- orthorhombic LiMgCu12Al2 (space group Imm2): optB86b-vdW density of states within about 0.4 eV of the Fermi level 0.267 states/eV per atom
- Zr2Fe2GeSb (space group I-42d), spins alternating (001) planes: LAK density of states within about 0.4 eV of the Fermi level 0.394 states/eV per atom, largest spin moment on one atom 2.168 μB
- tetragonal YbMnSb2 (space group P4/nmm), parallel spin alignment: BLYP (remark: 4f moments left out) density of states within about 0.4 eV of the Fermi level 0.639 states/eV per atom, spin polarisation near the Fermi level -28.15 %, largest spin moment on one atom 3.565 μB [observed: YbMnSb2 (orthorhombic Pnma): ordered moment = 3.17 μB (single crystal, for Mn, single-crystal neutron diffraction)]
- trigonal IrGe4 (space group P3121), under biaxial strain of -4.5% in the (0001) plane, other dimensions fixed: vdW-DF-cx density of states within about 0.4 eV of the Fermi level 0.241 states/eV per atom
- orthorhombic MgTi2O4 (space group Cmcm): DFT (r2SCAN) density of states within about 0.4 eV of the Fermi level 0.426 states/eV per atom
- Sc3Zn4Si4 (space group Immm), -1.2% uniaxial strain along [010]: DFT (r2SCAN) density of states within about 0.4 eV of the Fermi level 0.420 states/eV per atom, energy relative to the unstrained cell 1.066 meV/atom, uniaxial stress, positive in tension -1.551 GPa
- orthorhombic Al8SiCN4S2 (space group Amm2), uniaxially strained by -3% along [100]: DFT (PBEsol) density of states within about 0.4 eV of the Fermi level 0.142 states/eV per atom, energy relative to the unstrained cell 6.013 meV/atom, uniaxial stress, positive in tension -3.634 GPa
- orthorhombic PbSi5 (space group Fmm2): DFT (r2SCAN) density of states within about 0.4 eV of the Fermi level 0.093 states/eV per atom
- monoclinic Au7In2Ga2 (space group C2/m), ε_biax = -0.5% in the (001) plane: DFT (r2SCAN) density of states within about 0.4 eV of the Fermi level 0.272 states/eV per atom
- orthorhombic Sn3Pb3C4Ge2 (space group Pmm2), -3% axial strain along [100] at fixed cross-section: hybrid DFT (HSE06) density of states within about 0.4 eV of the Fermi level 0.097 states/eV per atom
- trigonal ordered Sn0.5625Si0.4375 (space group P3m1): DFT (r2SCAN) density of states within about 0.4 eV of the Fermi level 0.143 states/eV per atom
- cubic Rb6Bi2SC4O16 (space group Fd-3): DFT (r2SCAN) density of states within about 0.4 eV of the Fermi level 0.189 states/eV per atom
- tetragonal CrAu2 (space group I4/mmm), uniaxially strained by +1.2% along [001]: hybrid DFT (HSE06) density of states within about 0.4 eV of the Fermi level 0.268 states/eV per atom, largest spin moment on one atom 3.925 μB
- tetragonal Fe4PdPtB4 (space group P4/m), FM ordering: hybrid DFT (HSE06) density of states within about 0.4 eV of the Fermi level 0.299 states/eV per atom, spin polarisation near the Fermi level -41.27 %, largest spin moment on one atom 2.861 μB
- BaRuNi3O8 (space group R-3m): SOGGA11 density of states within about 0.4 eV of the Fermi level 0.586 states/eV per atom, spin polarisation near the Fermi level 26.59 %, largest spin moment on one atom 1.315 μB
- CeY3Rh4P4 (space group C2): r²SCAN+rVV10 (remark: doubtful: the average over energy may be far from the value at the Fermi level itself, and can even change the other way) density of states within about 0.4 eV of the Fermi level 0.836 states/eV per atom
- monoclinic Pd5Si2 (space group C2/c), at p = 2 GPa: r²SCAN-L density of states within about 0.4 eV of the Fermi level 0.321 states/eV per atom
- monoclinic Co2PtCu8 (space group C2/m): DFT (LDA) density of states within about 0.4 eV of the Fermi level 0.718 states/eV per atom, spin polarisation near the Fermi level -52.21 %, largest spin moment on one atom 1.537 μB
- rhombohedral TaTiAl10 (space group R-3), ε_biax = -0.5% in the (11-20) plane: DFT (PBEsol) density of states within about 0.4 eV of the Fermi level 0.448 states/eV per atom, energy relative to the unstrained cell 0.605 meV/atom, mean in-plane stress, positive in tension -1.187 GPa
- Ca2LaIn9 (space group P4/mmm): DFT (PBEsol) density of states within about 0.4 eV of the Fermi level 0.496 states/eV per atom
- TiAlB4 (space group P6/mmm), -3% biaxial strain in the (11-20) plane: DFT (r2SCAN) density of states within about 0.4 eV of the Fermi level 0.178 states/eV per atom, energy relative to the unstrained cell 29.96 meV/atom, mean in-plane stress, positive in tension -19.77 GPa
- monoclinic TaPt3Se8 (space group C2/m), at p = 6 GPa: r²SCAN+rVV10 density of states within about 0.4 eV of the Fermi level 0.313 states/eV per atom
- Au9In4 (space group P-43m): r²SCAN+SOC density of states within about 0.4 eV of the Fermi level 0.208 states/eV per atom
- orthorhombic Sc3RhGaAl2SnGe (space group Ima2): rev-vdW-DF2 density of states within about 0.4 eV of the Fermi level 0.360 states/eV per atom
- trigonal Au2Cu7Sn3 (space group P3m1): DFT (r2SCAN) density of states within about 0.4 eV of the Fermi level 0.316 states/eV per atom
- monoclinic CrPt5 (space group Pm), uniaxially strained by -1.2% along [010]: DFT (PBEsol) density of states within about 0.4 eV of the Fermi level 1.286 states/eV per atom, largest spin moment on one atom 2.408 μB, energy relative to the unstrained cell 1.868 meV/atom, uniaxial stress, positive in tension -3.355 GPa
- trigonal Hf3ZrS5Te3 (space group P3m1): hybrid DFT (HSE06) density of states within about 0.4 eV of the Fermi level 0.162 states/eV per atom
- trigonal TiMo3S2Te6 (space group P3m1), at p = 1.5 GPa: MVS density of states within about 0.4 eV of the Fermi level 0.248 states/eV per atom
- Ge2BiIn3Te8 (space group Pm): r²SCAN+rVV10 density of states within about 0.4 eV of the Fermi level 0.211 states/eV per atom
- monoclinic TaV3Cu2 (space group C2/m): DFT (r2SCAN) density of states within about 0.4 eV of the Fermi level 0.859 states/eV per atom, energy relative to the Amm2 order -1.537 meV/atom
- Mn4Rh4Ir3RuSi4 (space group P-43m): DFT (r2SCAN) density of states within about 0.4 eV of the Fermi level 0.230 states/eV per atom, spin polarisation near the Fermi level 74.23 %, largest spin moment on one atom 3.798 μB
- monoclinic C4H2N2Se4 (space group P21/c), at p = 4.5 GPa: rVV10 density of states within about 0.4 eV of the Fermi level 0.293 states/eV per atom